Computed values

compound; space group; case; functional; GGA-RPBE energy gap [eV]; measured
niobium diarsenide; C2/m, no. 12; compare: mixture; RPBE; 0.00; band gap = 0 eV (a metal, no gap)